* B2 AgMg [Pm-3m], +0.8% (110) biaxial strain: PBEsol electron-phonon coupling constant λ 0.240, electrons' mean free path at 300 K 24.60 nm
* cubic NbZr<sub>3</sub>N<sub>4</sub> [Pm-3m], at the lattice parameters of Ti<sub>3</sub>NbN<sub>4</sub>: PBEsol electron-phonon coupling constant λ 0.862, electrons' mean free path at 300 K 6.688 nm
* rock-salt scandium monosulphide [Fm-3m], under uniaxial strain of +1.5% in the [110] direction: PBEsol electron-phonon coupling constant λ 0.800, electrons' mean free path at 300 K 3.025 nm; vs measured: unstrained ScS (rocksalt, Fm-3m): electron–phonon coupling constant 0.61 (ceramic, by McMillan's formula, specific heat with McMillan formula)
* CsCl-type CuPd, +3% (110) biaxial strain: PBEsol electron-phonon coupling constant λ 0.139, electrons' mean free path at 300 K 23.84 nm
* L12 scandium trialuminide, at the lattice parameters of ScGa<sub>3</sub>: r²SCAN (remark: doubtful) electron-phonon coupling constant λ 0.197
* cubic LiLu [Pm-3m], at the lattice parameters of LuAu: r²SCAN electron-phonon coupling constant λ 0.332, electrons' mean free path at 300 K 5.674 nm
* ZrW2 [Fd-3m], -1% biaxial strain in the (110) plane: PBEsol electron-phonon coupling constant λ 0.218, electrons' mean free path at 300 K 14.19 nm
* face-centered cubic gold, at 8 GPa: r²SCAN electron-phonon coupling constant λ 0.161, electrons' mean free path at 300 K 40.29 nm; vs measured: Au (Fm-3m) at ambient pressure: electron–phonon coupling constant 0.13 (femtosecond pump-probe reflectivity)
* tetragonal ditantalum silicide (Ta<sub>2</sub>Si) [I4/mcm], +2% (110) biaxial strain: PBEsol electron-phonon coupling constant λ 0.413, electrons' mean free path at 300 K 4.540 nm
* cubic SnAg<sub>3</sub> [Pm-3m]: PBEsol electron-phonon coupling constant λ 0.374, electrons' mean free path at 300 K 13.35 nm
* MoPt [Pmma]: PBEsol electron-phonon coupling constant λ 0.518, electrons' mean free path at 300 K 5.427 nm
* L21-AlNi<sub>2</sub>Ti: PBEsol electron-phonon coupling constant λ 0.649, electrons' mean free path at 300 K 2.389 nm
* B1 zirconium(IV) carbide, at 2 GPa: r²SCAN electron-phonon coupling constant λ 0.187, electrons' mean free path at 300 K 21.95 nm
* PtCu3 [Pm-3m], at 6 GPa: PBEsol (remark: doubtful) electron-phonon coupling constant λ 0.119, electrons' mean free path at 300 K 29.98 nm
* bcc elemental potassium, at 2 GPa: r²SCAN electron-phonon coupling constant λ 0.056, electrons' mean free path at 300 K 81.29 nm; vs measured: K (Im-3m) at ambient pressure: electron–phonon coupling constant 0.13 (empirical, from tunnelling, Tc and specific heat)
* monoclinic Mo<sub>3</sub>Ti [P2/m], at the lattice parameters of WMo<sub>3</sub>: PBEsol electron-phonon coupling constant λ 0.455, electrons' mean free path at 300 K 7.858 nm